DFT results

zircon-type ScVO4 (I41/amd) by r2SCAN → formation energy -3.17 eV/atom
ordered Hf0.5Zr0.5Ni2Si2 (Cmmm), 1/1 superlattice by PBEsol → volume 13.3 Å³/atom
SnSi4C (Cm) by LDA → density of states within about 0.4 eV of the Fermi level 0.161 states/eV per atom
BeAlGaTe4 (P1), 2 + 2 superlattice by r2SCAN → formation energy -0.48 eV/atom
AlRu2Nb (P4/mmm) by r2SCAN → volume 14.5 Å³/atom [experiment: AlRu2Nb (Fm-3m): volume 14.43 Å³/atom (diffraction)]
MgSiN2 (Cm) by HSE06 → volume 10.6 Å³/atom
ordered Hf0.5Ti0.5Ag (P4mm), 1/1 superlattice by r2SCAN → volume 18.4 Å³/atom
In3AuLa (I4mm) by r2SCAN → theoretical band gap 0.00 eV